First-principles data

| formula | space group | system | theory | remark | result | experiment |
|---|---|---|---|---|---|---|
| VKN2 | No. 227 | - | r²SCAN | - | bulk modulus 113 GPa | - |
| AlIr3WMo2Ge2 | No. 6 | - | r²SCAN | - | density of states within about 0.2 eV of the Fermi level 0.886 states/eV per atom | - |
| SbN9 | No. 148 | - | r2SCAN+D3(BJ) | - | hole mass (harmonic mean over directions) 1.322 m_e | - |
| AlCsS2 | No. 15 | -1.5% uniaxial strain parallel to [010] | GGA-PBEsol | - | computed smallest direct gap 3.512 eV | - |
| Pt3Pd4Sn | C2/m | - | r2SCAN+rVV10 | doubtful: it includes the strain energy of another functional's geometry | formation energy -0.25 eV/atom | - |
| MnKSb | No. 129 | - | GGA-PBEsol | doubtful | electron effective mass 1.75 m_e | - |
| ScCuMg2Se4 | No. 82 | at 6 GPa | GGA-PBEsol | - | computed band gap 2.03 eV | - |
| Co5Cu | No. 65 | (100) in-plane biaxial strain of +2.25%, no out-of-plane cell relaxation | HSE03 | - | magnetic moment 1.62 μB/atom | - |
| AlOs4 | No. 87 | - | GGA-PBEsol | - | volume 14.0 Å³/atom | - |
| Bi2In2Au5 | No. 164 | - | GGA-PBEsol | - | formation energy -0.05 eV/atom | - |
| C10H2CuF12O4 | No. 2 | at 2 GPa | DD-r2SCANH | - | magnetic moment 0.03 μB/atom | - |
| C10H12Cl2AgN4O2 | No. 2 | at 1.5 GPa | r2SCAN+D3(BJ) | - | volume 9.5 Å³/atom | - |
| Co3Au3Sn2 | Pm | - | GGA-PBEsol | - | lattice constant a 5.331 Å; lattice constant b 4.256 Å; lattice constant c 5.490 Å; density 13.40 g/cm³; mean distance to the nearest neighbour 2.608 Å; β of the conventional cell 91.37 ° | - |
| PtNb2Si2 | No. 71 | - | OFR2 | - | density of states within about 0.2 eV of the Fermi level 0.353 states/eV per atom | - |
| Ru5Ni | Cmmm | - | SevenNet-0 (machine-learned potential) | - | volume 13.5 Å³/atom | - |
| CuRb4CsSb2 | No. 166 | - | PET-OMat-S+D3(BJ) (machine-learned potential) | - | volume 39.5 Å³/atom | - |
| Ga4CuNi5 | No. 123 | (001) in-plane biaxial strain of -2.4%, no out-of-plane cell relaxation | r²SCAN | - | computed band gap 0.00 eV | - |
| α-nickel(II) molybdate | - | +2.4% isotropic strain within the (001) plane | r2SCAN+rVV10 | - | hole mass (harmonic mean over directions) 1.363 m_e; largest spin moment on one atom 1.668 μB; energy relative to the unstrained cell 8.838 meV/atom; mean in-plane stress, positive in tension 4.675 GPa | unstrained NiMoO4 (C2/m): ordered moment = 1.45 μB (for Ni, 1.5 K, neutron powder diffraction) |
| NaAs4N3O6 | No. 191 | - | LDA | - | formation energy -1.04 eV/atom | - |
| AlGa2B2As5 | No. 8 | -1% isotropic strain within the (010) plane | LDA | - | computed smallest direct gap 0.581 eV | - |
| RhPdBaGe2 | No. 5 | - | r²SCAN | - | volume 22.0 Å³/atom | - |
| Zn2AgCu3Si2S8 | No. 5 | - | GGA-PBEsol | - | electron effective mass 0.20 m_e | - |
| PbB2O4 | Cccm | - | LDA | - | hole mass (harmonic mean over directions) 1.614 m_e | - |
| Au5Sn | R32 | +3% biaxial strain in the (0001) plane, other dimensions held | mBEEF | - | computed band gap 0.00 eV | unstrained Au5Sn (R32): band gap = 0 eV (a metal, no gap) |